DFT results

At the r2SCAN meta-GGA level, GeFCl (P4/nmm) (remark: doubtful) shows a length of lattice vector c of 7.547 angstrom.
According to DFT (PBEsol), CeRu2Si2 (I4/mmm) (-1% biaxial strain in the (100) plane) has a length of lattice vector c of 9.506 angstrom, a calculated density of 8.070 g/cm3, a mean nearest-neighbour distance of 2.512 angstrom, a minimum distance from Ru to its nearest neighbors of 2.359 angstrom, a maximum first-shell bond length around ruthenium of 2.372 angstrom and a relative change in the (100) interplanar spacing of 0.952 %. As measured, unstrained CeRu2Si2 (I4/mmm) has a = 4.185, c = 9.794 Å (diffraction).
According to DFT (PBEsol), α-LiBi (+0.8% uniaxial strain along [100]) (remark: doubtful: the k-mesh, or the interpolation on it, may be too coarse) has a length of lattice vector c of 4.160 angstrom, a calculated density of 7.802 g/cm3, a mean nearest-neighbour distance of 3.139 angstrom and a minimum distance from Li to its nearest neighbors of 3.139 angstrom. Experiment gives unstrained LiBi (α, L1_0, P4/mmm) a = 3.361, c = 4.24 Å. Experiment gives unstrained LiBi (tetragonal, P4/mmm) a density of 7.43 g/cm³ (X-ray).
At the r2SCAN meta-GGA level, Th3Si2 (P4/mbm) (+1% biaxial strain in the (100) plane) shows a length of lattice vector c of 4.211 angstrom, a calculated density of 9.585 g/cm3, a mean nearest-neighbour distance of 2.880 angstrom, a minimum distance from Th to its nearest neighbors of 3.118 angstrom, a maximum first-shell bond length around thorium of 3.588 angstrom and a relative change in the (100) interplanar spacing of -0.669 %. When unstrained Th3Si2 (D5a, P4/mbm) is measured, the density is 9.8 g/cm³ (calculated from lattice constants, X-ray). When unstrained Th3Si2 (tetragonal, P4/mbm) is measured, a = 7.841, c = 4.166 Å.
According to r2SCAN meta-GGA, V5B2Si (I4/mcm) (+2.4% uniaxial strain along [100]) has a length of lattice vector c of 10.65 angstrom, a calculated density of 5.612 g/cm3, a mean nearest-neighbour distance of 2.178 angstrom, a minimum distance from Si to its nearest neighbors of 2.460 angstrom, a maximum first-shell bond length around silicon of 2.662 angstrom and a strain averaged over the two transverse directions of -0.441 %. Experimentally, unstrained V5B2Si (T2, I4/mcm) has a = 5.81, c = 10.79 Å (X-ray powder diffraction).
At the DFT (PBEsol) level, Sr2H2ClBr (P4mm) (-1.6% uniaxial strain along [100]) shows a length of lattice vector c of 7.144 angstrom, a calculated density of 4.081 g/cm3, a mean nearest-neighbour distance of 2.665 angstrom, a minimum distance from H to its nearest neighbors of 2.438 angstrom and a maximum first-shell bond length around hydrogen of 2.493 angstrom.
According to DFT (PBEsol), YSc2AlN4 (I4/mmm) (+2% uniaxial strain along [100]) has a length of lattice vector c of 8.740 angstrom, a calculated density of 4.693 g/cm3, a mean nearest-neighbour distance of 2.130 angstrom, a minimum distance from Sc to its nearest neighbors of 2.180 angstrom, a maximum first-shell bond length around scandium of 2.336 angstrom and a strain averaged over the two transverse directions of -0.389 %.
At the r2SCAN+D3(BJ) level, HfS2 (hafnium disulphide) (P6_3mc) (remark: doubtful) shows a length of lattice vector c of 11.85 angstrom.
According to DFT (PBEsol), Zr5Al2C3 (R-3m) (-0.8% biaxial strain in the (11-20) plane) has a length of lattice vector c of 51.02 angstrom, a calculated density of 5.673 g/cm3, a mean nearest-neighbour distance of 2.409 angstrom, a minimum distance from C to its nearest neighbors of 2.229 angstrom, a maximum first-shell bond length around carbon of 2.364 angstrom and a relative change in the (11-20) interplanar spacing of 0.411 %.
At the DFT (PBE) level, CoNiSi4 (P4/mmm) (+0.75% uniaxial strain along [100]) shows a length of lattice vector c of 5.340 angstrom, a calculated density of 4.881 g/cm3, a mean nearest-neighbour distance of 2.324 angstrom, a minimum distance from Si to its nearest neighbors of 2.318 angstrom, a maximum first-shell bond length around silicon of 2.720 angstrom and a strain averaged over the two transverse directions of -0.201 %.
At the DFT (PBEsol) level, Na2Zn2CSe (P4mm) (+1.2% uniaxial strain along [001]) (remark: doubtful) shows a length of lattice vector c of 7.133 angstrom and a maximum first-shell bond length around sodium of 3.066 angstrom.
According to DFT (PBEsol), TaRhCo2 (P4/mmm) (+0.75% biaxial strain in the (100) plane) has a length of lattice vector c of 3.672 angstrom, a calculated density of 13.24 g/cm3, a mean nearest-neighbour distance of 2.598 angstrom, a minimum distance from Ta to its nearest neighbors of 2.598 angstrom, a maximum first-shell bond length around tantalum of 2.619 angstrom and a relative change in the (100) interplanar spacing of -0.715 %.
According to DFT (PBE), ordered NiS0.5Te0.5 (P-6m2) (remark: doubtful) has a length of lattice vector c of 5.263 angstrom.
According to DFT (PBE), Ba2TiSnO6 (P4/mmm) (-0.8% biaxial strain in the (100) plane) has a length of lattice vector c of 8.105 angstrom, a calculated density of 6.544 g/cm3, a mean nearest-neighbour distance of 2.174 angstrom, a minimum distance from Ti to its nearest neighbors of 1.948 angstrom, a maximum first-shell bond length around titanium of 2.065 angstrom and a relative change in the (100) interplanar spacing of 0.563 %.
According to DFT (PBE), La2FeCoSi2 (P-4m2) (-1% biaxial strain in the (100) plane) has a length of lattice vector c of 7.324 angstrom, a calculated density of 6.291 g/cm3, a mean nearest-neighbour distance of 2.550 angstrom, a minimum distance from La to its nearest neighbors of 3.024 angstrom and a maximum first-shell bond length around lanthanum of 3.445 angstrom.
According to DFT (PBEsol), AgPO3 (silver(I) metaphosphate) (R3m) (remark: doubtful) has a length of lattice vector c of 7.884 angstrom.
According to r2SCAN meta-GGA, HfZr2TiO8 (I-42m) (+1.5% uniaxial strain along [100]) has a length of lattice vector c of 10.38 angstrom, a calculated density of 6.720 g/cm3, a mean nearest-neighbour distance of 1.985 angstrom, a minimum distance from Zr to its nearest neighbors of 2.056 angstrom, a maximum first-shell bond length around zirconium of 2.066 angstrom and a strain averaged over the two transverse directions of -0.380 %.
At the DFT (PBEsol) level, Si7Ge3Sn4 (R3m) (+1% biaxial strain in the (10-10) plane) shows a length of lattice vector c of 71.64 angstrom, a calculated density of 4.287 g/cm3, a mean nearest-neighbour distance of 2.478 angstrom, a minimum distance from Ge to its nearest neighbors of 2.409 angstrom, a maximum first-shell bond length around germanium of 2.571 angstrom and a relative change in the (10-10) interplanar spacing of -0.697 %.
According to DFT (PBEsol), PbSb2O6-type calcium metaantimonate (+0.8% biaxial strain in the (10-10) plane) has a length of lattice vector c of 5.060 angstrom, a calculated density of 5.151 g/cm3, a mean nearest-neighbour distance of 2.052 angstrom, a minimum distance from O to its nearest neighbors of 2.008 angstrom, a maximum first-shell bond length around oxygen of 2.015 angstrom and a relative change in the (10-10) interplanar spacing of -0.540 %. Measurements on unstrained CaSb2O6 (P-31m) find a = 5.22, c = 5.01 Å.
At the DFT (PBEsol) level, Hf3Ru3As2P (P-6) (+3% biaxial strain in the (11-20) plane) shows a length of lattice vector c of 3.979 angstrom, a calculated density of 11.73 g/cm3, a mean nearest-neighbour distance of 2.537 angstrom, a minimum distance from Hf to its nearest neighbors of 2.716 angstrom, a maximum first-shell bond length around hafnium of 3.553 angstrom and a relative change in the (11-20) interplanar spacing of -2.417 %.
According to DFT (PBEsol), FeNiTe2 (P-3m1) (-4.5% biaxial strain in the (10-10) plane) has a length of lattice vector c of 4.978 angstrom, a calculated density of 9.442 g/cm3, a mean nearest-neighbour distance of 2.506 angstrom, a minimum distance from Ni to its nearest neighbors of 2.489 angstrom, a maximum first-shell bond length around nickel of 2.653 angstrom and a relative change in the (10-10) interplanar spacing of 4.309 %.
According to DFT (PBE), CaMgF4 (P4/mmm) (+1% biaxial strain in the (100) plane) has a length of lattice vector c of 5.370 angstrom, a calculated density of 3.163 g/cm3, a mean nearest-neighbour distance of 2.248 angstrom, a minimum distance from Mg to its nearest neighbors of 2.220 angstrom, a maximum first-shell bond length around magnesium of 2.248 angstrom and a relative change in the (100) interplanar spacing of -0.944 %.
At the r2SCAN meta-GGA level, Mg4Zn3O7 (R-3m) (+3% uniaxial strain along [1-100]) shows a length of lattice vector c of 51.08 angstrom, a calculated density of 4.993 g/cm3, a mean nearest-neighbour distance of 2.104 angstrom, a minimum distance from Zn to its nearest neighbors of 2.117 angstrom, a maximum first-shell bond length around zinc of 2.203 angstrom and a strain averaged over the two transverse directions of -0.660 %.
At the DFT (PBEsol) level, LaMnZn2 (P4/mmm) (-1% uniaxial strain along [100]) shows a length of lattice vector c of 7.179 angstrom, a calculated density of 7.370 g/cm3, a mean nearest-neighbour distance of 2.752 angstrom, a minimum distance from La to its nearest neighbors of 3.164 angstrom, a maximum first-shell bond length around lanthanum of 3.589 angstrom and a strain averaged over the two transverse directions of 0.416 %.